{"compound": "MgRh2Ga", "space_group": "Fm-3m", "method": "GGA-PBEsol", "intrinsic resistivity at 300 K [μΩ cm]": 3.6}
{"compound": "β-LiPb", "method": "r²SCAN", "average volume per atom [Å³/atom]": 22.2, "lab value": "volume = 21.84 Å³/atom (diffraction)"}
{"compound": "SrP2", "space_group": "P21/c", "method": "r²SCAN", "volumetric mass density [g cm⁻³]": 3.38, "energy relative to competing phases [meV/atom]": -1, "E_coh [eV atom⁻¹]": 3.81}
{"compound": "AlB4O6N", "space_group": "P6_3mc, #186", "method": "r²SCAN", "volumetric mass density [g cm⁻³]": 3.31, "energy relative to competing phases [meV/atom]": -48, "E_coh [eV atom⁻¹]": 6.76}
{"compound": "AgHg2AsI2", "space_group": "I-42d, #122", "method": "r²SCAN+D4", "average volume per atom [Å³/atom]": 33.0}
{"compound": "CsAuBrCl2", "space_group": "I4/mcm, #140", "method": "r²SCAN+rVV10", "volumetric mass density [g cm⁻³]": 5.25, "energy relative to competing phases [meV/atom]": -2, "E_coh [eV atom⁻¹]": 2.96, "DOS at the Fermi level [per eV per atom]": 0.07}
{"compound": "Pd5As", "space_group": "C2/m, #12", "method": "r²SCAN", "net magnetic moment μ [μ_B/atom]": 0.00}
{"compound": "potassium trichlorocuprate(I)", "space_group": "Pnma, #62", "method": "HSE06", "calculated band gap Eg [eV]": 4.07}
{"compound": "HoPdPt4", "space_group": "F-43m, #216", "method": "a learned potential, at 300 K with vibrations, on a structure that the potential relaxed and DFT didn't", "V(300 K) from an ML potential including phonons [Å³/atom]": 17.13}
{"compound": "SrCaIBr3", "space_group": "Pc, #7", "method": "r²SCAN+rVV10", "average volume per atom [Å³/atom]": 33.1}
{"compound": "rock-salt SnAs", "space_group": "Fm-3m", "method": "linear response in PBEsol", "EPC constant λ": 0.47, "lab value": "electron–phonon coupling constant = 0.62 (by McMillan's formula, from transport and heat capacity measurements)"}
{"compound": "Si3H6S", "space_group": "P1, #1", "method": "HSE06", "calculated band gap Eg [eV]": 3.18}
{"compound": "RuGa2Sn", "space_group": "P4_2/mnm, #136", "method": "r²SCAN", "√⟨v_F²⟩ [10⁵ m/s]": 1.85}
{"compound": "Zr5Sb3", "space_group": "P6_3/mcm, #193", "method": "r²SCAN", "maximum local magnetic moment [Bohr magnetons]": 0.22, "μ0M [T]": 0.09, "unsigned degree of spin polarisation at EF [%]": 23}
{"compound": "TaNbN2Cl2", "space_group": "P21/m", "method": "r²SCAN+rVV10", "formation energy [eV atom⁻¹]": -1.46}
{"compound": "ZrGa2", "space_group": "Imma, #74", "method": "GGA-PBEsol", "average volume per atom [Å³/atom]": 17.1, "lab value": "ZrGa2 (Cmmm): volume = 17.69 Å³/atom (diffraction)"}
{"compound": "Pt6HgIn5", "space_group": "Imm2, #44", "method": "r²SCAN+rVV10", "formation energy [eV atom⁻¹]": -0.51}
{"compound": "MgBe3Ge2O8", "space_group": "P3, #143", "method": "r²SCAN, of the electrons alone, at long wavelengths", "refractive index anisotropy (Δn)": 0.048, "optical index n": 1.548}
{"compound": "tin(II) monofluorophosphate", "space_group": "R3, #146", "method": "HSE06", "calculated direct gap Eg^dir [eV]": 5.48}
{"compound": "Ti4C3", "space_group": "C2/m, #12", "method": "r²SCAN", "volumetric mass density [g cm⁻³]": 4.65, "energy relative to competing phases [meV/atom]": 11, "E_coh [eV atom⁻¹]": 6.88, "DOS at the Fermi level [per eV per atom]": 0.37}
{"compound": "HgPdCl6", "space_group": "R-3, #148", "method": "HSE06", "calculated band gap Eg [eV]": 1.93}
{"compound": "CsK2Cu3As2", "space_group": "R-3m, #166", "method": "r²SCAN+rVV10", "volumetric mass density [g cm⁻³]": 4.53, "energy relative to competing phases [meV/atom]": -16, "E_coh [eV atom⁻¹]": 3.04}
{"compound": "KAgMg2F6", "space_group": "P4/mmm, #123", "method": "HSE06", "calculated band gap Eg [eV]": 5.30}
{"compound": "CuIn2P5", "space_group": "I-4, #82", "method": "HSE06", "calculated direct gap Eg^dir [eV]": 1.22}